Calculated properties

Within DFT-PBEsol, AuCoHfLa (space group Amm2) is found to have a unit cell dimension a of 4.478 angstrom, a cell length b of 3.646 angstrom and a volumetric mass density of 11.76 g/cc.

beta-quartz germania (space group P6222) was studied in DFT-PBEsol, where its average volume per atom equals 16.5 Å^3/atom. Measurements on GeO2 (P42/mnm) find a volume of 9.22 Å³/atom (diffraction).